DFT results

PET-MAD-S 1.6 (machine-learned potential) run on (001)-oriented Ti3CN2 surface [#71], film thickness 13.6 Å finished: surface energy per unit area = 3.01 J/m^2
PET-OMat-S (machine-learned potential) run on ordered Cd0.4Zn0.6S0.6Se0.4 [#160] finished: second-order elastic constant C44 = 20.55 GPa, Poisson's ratio (Voigt–Reuss–Hill average) = 0.314, isotropic aggregate V_P = 4.328 km s⁻¹, transverse acoustic velocity v_T in polycrystalline form = 2.252 km s⁻¹, Debye temperature from elastic wave velocities = 260.4 K
GGA-PBE run on t-HfO2, tantalum substitutional on hafnium (Ta_{Hf}), on 1 of 8 sublattice sites finished: lattice parameter along the a axis = 3.591 Å, c-axis lattice parameter = 5.200 Å, mean dopant-site bond length (CN = 4) = 2.015 Å, volumetric strain based on volume per atom = -0.431 %
GGA-PBEsol run on Li2Mg3As2Se [#123] finished: lattice parameter along the a axis = 3.867 Å, c-axis lattice parameter = 9.860 Å
SevenNet-0 (machine-learned potential) run on (100)-oriented wurtzite-derived MgGeN2 surface, film thickness 5.5 Å finished: surface energy per unit area = 1.46 J/m^2
GFN1-xTB (tight binding) run on Al7Ga2P3As6 [#8] finished: compression modulus = 68 GPa
PBE+D3 run on (0001)-oriented corundum-type In2O3 surface, film thickness 9.8 Å finished: EA = 5.08 eV; vs measured: In2O3 (Ia-3): electron affinity 4.45 eV
SCAN run on CuAsN2 [#122] finished: calculated band gap = 0.00 eV
GGA-PBEsol run on rock-salt ZnO [Fm-3m], (001) surface, 12.8 Å film finished: average nearest-neighbor distance = 2.127 Å, extent of the slab's atomic coordinates along the surface normal = 10.72 Å, shortest interatomic distance d_min = 2.107 Å
rSCAN run on LaB6 [#221], neutral lanthanum self-interstitial (La_{i}), 28-atom host supercell finished: mean density of states in a window of roughly ±0.4 eV centred on E_F = 0.211 states/eV per atom
PBE+D3(BJ) run on 4H-NbSe2 [#187], freestanding sheet, 3L finished: calculated band gap = 0.00 eV; vs measured: bulk NbSe2 (P-6m2): band gap 0 eV (a metal, no gap)
GGA-PBEsol run on (110)-oriented RuIrSi2 surface [#123], film thickness 14.8 Å finished: surface energy per unit area = 0.87 J/m^2
LDA run on Co2Pd2Ag5Sn3 [#156] finished: mean density of states in a window of roughly ±0.4 eV centred on E_F = 0.607 states/eV per atom, spin polarisation near the Fermi level = -42.82 %, highest spin moment of any atom = 1.632 μ_B
GGA-PBE run on Heusler VMn2Al [#225] (remark: doubtful) finished: total magnetic moment per atom = 0.50 μB/atom; vs measured: saturation moment per atom 0.485 μB (full Heusler, 5 K, magnetisation)
GGA-PBE run on (001)-oriented rock-salt TiC surface [#225], film thickness 10.8 Å finished: mean density of states in a window of roughly ±0.2 eV centred on E_F = 0.153 states/eV per atom
r²SCAN run on MoFe2B4 [Immm], (001) surface, 18.8 Å film finished: mean density of states in a window of roughly ±0.2 eV centred on E_F = 0.372 states/eV per atom, spin polarisation near the Fermi level = -42.14 %, highest spin moment of any atom = 2.096 μ_B
GGA-PBEsol run on BiSb3Te6, neutral missing tellurium atom (v_{Te}) (site 5 of 6) in a sheet, 20-atom host supercell (remark: doubtful) finished: EA = 4.36 eV
LDA run on (110)-oriented α-MoSi2 surface, film thickness 4.6 Å finished: mean density of states in a window of roughly ±0.2 eV centred on E_F = 0.741 states/eV per atom
PET-OMat-S (machine-learned potential) run on Ti2PtNiSi2 [#31] finished: frequency of the lowest Γ-point optical mode (negative values denote imaginary frequencies) = 92.29 cm^-1
GGA-PBEsol run on matlockite-type SrFBr [P4/nmm], (100) surface, 8.3 Å film finished: EA = 1.63 eV
GGA-PBE run on GaAl2N3 [P3m1], neutral N vacancy (next to 1 Al and 3 Ga), 24-atom cell (remark: doubtful) finished: net μ_spin per cell = 0.062 μ_B, highest spin moment of any atom = 0.003 μ_B
r²SCAN run on 2H-WTe2 [#194], freestanding sheet, 3L finished: valence band maximum below the vacuum level = 4.74 eV
LDA run on Au2Al, film with its surfaces parallel to the (110) planes, approximately 9 Å thick, with Be on the outermost Al sites finished: work function = 5.22 eV
GGA-PBE run on Ta2HfAlC2 [#187], silicon substitutional on aluminum (Si_{Al}) (next to 6 Al and 6 Ta), on 1 of 6 sublattice sites finished: ΔE_sub = 0.26 eV
HSE06 run on Mg7Ge7C2N12 [#2], close dopant pair finished: calculated E_LUMO − E_HOMO = 1.828 eV
GGA-PBEsol run on Mo6SnS8 Chevrel phase, selenium substitutional on sulfur (Se_{S}) (3-fold site), Se doping level: 6.25% finished: lattice parameter along the a axis = 9.056 Å, c-axis lattice parameter = 11.41 Å, mean dopant-site bond length (CN = 3) = 2.490 Å, volumetric strain based on volume per atom = 0.653 %
GGA-PBEsol run on LiHS [#40], zinc substitutional on lithium (Zn_{Li}), on 1 of 16 sublattice sites finished: ΔE_sub = 3.10 eV
GGA-PBEsol run on PtS2 [#205] finished: average volume per atom = 16.4 Å³/atom; vs measured: PtS2 (P-3m1): volume 18.26 Å³/atom (diffraction)
GGA-PBEsol run on Ge2PbC3, indium substitutional on germanium (In_{Ge}) (4-fold site) in a sheet, 25% In-doped, at an in-plane biaxial strain of +1.2% (remark: doubtful) finished: work function = 4.02 eV
rev-vdW-DF2 run on CaCN2 [#12] finished: average volume per atom = 14.6 Å³/atom; vs measured: CaCN2 (R-3m): volume 14.54 Å³/atom (diffraction)
GGA-PBE run on (10-10)-oriented NiAs-type CrTe surface, film thickness 10.5 Å finished: work function = 4.49 eV
SevenNet-0+D3(BJ) (machine-learned potential) run on Ga10AlInP10As2 [#1], neutral missing phosphorus atom (v_{P}) (site 6 of 10), relative to the pure elements, supercell of 24 atoms finished: E_f = 1.53 eV